DFT results

Q: What does hybrid DFT (HSE06) give for Cu4Zn3 [Immm] (at 7.5 GPa)?
A: The density of states within about 0.2 eV of the Fermi level is 0.226 states/eV per atom.

Task: estimate the HISS result for CuPt8 [#139].
Answer: density of states within about 0.2 eV of the Fermi level 0.594 states/eV per atom

Task: estimate the r²SCAN-L result for CoCu8Ti7 [#25] (+3% [001] uniaxial strain).
Answer: density of states within about 0.4 eV of the Fermi level 0.661 states/eV per atom

Task: estimate the DFT (r2SCAN) result for Mg2Ni2Si3 [C2/m] (-1% uniaxial strain along [100]).
Answer: density of states within about 0.2 eV of the Fermi level 0.277 states/eV per atom, energy relative to the unstrained cell 0.883 meV/atom and uniaxial stress, positive in tension -1.942 GPa

Q: What does DFT (r2SCAN) give for Pb2Mg6Se4Te3S [Fmm2]?
A: The formation energy is -1.1 eV/atom.

Task: estimate the DFT-LDA result for rhombohedral KNbO3 [R3m] (+1.5% shear strain between [11-20] and [1-100]).
Answer: energy relative to the unstrained cell 0.763 meV/atom and shear stress 1.264 GPa

Q: What does LDA (VWN) give for Au4PtY [#216]?
A: The calculated band gap is 0.0 eV.

Q: What does EAM (force field) give for AlCo7 [#225] (biaxial ε∥ = -0.8%, (001) plane)?
A: The energy relative to the unstrained cell is 0.581 meV/atom and the mean in-plane stress, positive in tension is -1.023 GPa.

Q: What does DFT (PBEsol) give for Cu4MgMnZn2 [#123]?
A: The density of states within about 0.4 eV of the Fermi level is 0.364 states/eV per atom and the largest spin moment on one atom is 3.390 μB.

Experimentally, unstrained GeV3 (A15, Pm-3n) has a band gap of 0 eV (a metal, no gap).
Task: estimate the hybrid DFT (HSE06) result for A15 GeV3 [#223] ([110]–[001] shear strain: +3.6%).
Answer: calculated band gap 0.0 eV

Q: What does DFT (r2SCAN) give for Pd3Sn [#225] (cell parameters taken from Ni3Sn)?
A: The calculated band gap is 0.0 eV.

Task: estimate the hybrid DFT (HSE06) result for InK2O4Sc [#187] (biaxial ε∥ = +1%, (0001) plane).
Answer: lattice constant a 3.296 Å, lattice constant c 24.43 Å, density 4.362 g/cm³, mean distance to the nearest neighbour 2.329 Å, shortest distance from K to its first shell of neighbours 2.714 Å and longest distance from K to its first shell of neighbours 2.742 Å

Q: What does DFT (PBEsol) give for C3IrNP2Sr3 [#6]?
A: The lowest optical phonon at the zone centre (negative if imaginary) is 47.77 cm⁻¹.

When unstrained Ti (P63/mmc) is measured, the band gap is 0 eV (a metal, no gap).
Q: What does DFT (r2SCAN) give for hexagonal close-packed Ti ([0001]–[11-20] shear strain: +6.75%)?
A: The calculated band gap is 0.0 eV.

Task: estimate the SevenNet-l3i5 (machine-learned potential) result for CdBH5 [C2/c] (remark: without LO-TO splitting).
Answer: highest zone-center phonon 2358 cm-1

Q: What does DFT-LDA give for Ga2SeTe [#186]?
A: The bulk modulus is 31 GPa.

Task: estimate the MS1 result for CrSi2-type Ge2Ta.
Answer: density of states within about 0.2 eV of the Fermi level 0.374 states/eV per atom

Experiment gives Xe (solid, Fm-3m) a band gap of 9.3 eV (55 K).
Task: estimate the HSE06+D3 result for Xe [#194].
Answer: calculated smallest direct gap 7.382 eV

Task: estimate the DFT (PBEsol) result for Be2C3 [#58].
Answer: calculated band gap 0.9 eV

Q: What does DFT (PBEsol) give for S3Sc2Y [#164]?
A: The density of states within about 0.2 eV of the Fermi level is 0.476 states/eV per atom, the shear modulus (Hill average) is 55.80 GPa, the Young's modulus (Hill average) is 142.7 GPa, the elastic constant C11 is 177.9 GPa, the elastic constant C12 is 55.87 GPa and the elastic constant C13 is 87.58 GPa.

Task: estimate the vdW-DF-cx result for TlNa4Cl5 [Immm].
Answer: volume 25 Å³/atom

Q: What does hybrid DFT (HSE06) give for RhSc2V3 [#166]?
A: The density of states within about 0.2 eV of the Fermi level is 1.018 states/eV per atom, the elastic constant C11 is 161.3 GPa, the elastic constant C12 is 143.9 GPa, the elastic constant C13 is 122.4 GPa, the elastic constant C33 is 227.4 GPa and the elastic constant C44 is 38.61 GPa.

Task: estimate the hybrid DFT (HSE06) result for Lu2NaNbO6 [#146] (ordered R3 structure with 25% unlike-atom pairs).
Answer: energy relative to the R3 order with 100% unlike pairs 23.33 meV/atom

Q: What does DFT (PBEsol) give for BiHf6In [#200] (remark: without LO-TO splitting)?
A: The highest zone-center phonon is 203 cm-1.

Task: estimate the GFN1-xTB (tight binding) result for MoW6 [#12] (external pressure of 12 GPa).
Answer: volume 17 Å³/atom

Task: estimate the PET-OMAD-S (machine-learned potential) result for Al2In3PSb4 [#5] ((001) biaxial strain, ε∥ = +3%, ε⊥ = 0).
Answer: energy relative to the unstrained cell 17.93 meV/atom and mean in-plane stress, positive in tension 2.991 GPa

Task: estimate the rSCAN result for In2NiSn [#156] (remark: doubtful).
Answer: mean Fermi velocity 7.558 10⁵ m/s

Task: estimate the DFT (r2SCAN) result for TiTa2Mo [P42/mmc].
Answer: density of states within about 0.4 eV of the Fermi level 1.274 states/eV per atom and energy relative to the Fm-3m order -6.770 meV/atom

Q: What does hybrid DFT (HSE06) give for BeGeLiNaSe4 [#82] (+0.5% [001] uniaxial strain)?
A: The volume is 23 Å³/atom.

Q: What does DFT (r2SCAN) give for TmMg3 [Pm-3m] (on the lattice of TmIn3)?
A: The density of states within about 0.2 eV of the Fermi level is 2.612 states/eV per atom, the mean Fermi velocity is 1.725 10⁵ m/s, the spin polarisation near the Fermi level is -73.73 % and the largest spin moment on one atom is 1.532 μB.

Task: estimate the PBEsol+DMFT result for CrP4Ti3 [#10] (remark: not the ground state).
Answer: largest lasting moment of a d shell in the paramagnet 1.778 μB and largest instantaneous moment of a d shell 2.528 μB

Task: estimate the DFT (PBEsol) result for Au5Mn [#38] (remark: not the ground state).
Answer: density of states within about 0.2 eV of the Fermi level 0.413 states/eV per atom, spin polarisation near the Fermi level -24.83 % and largest spin moment on one atom 4.044 μB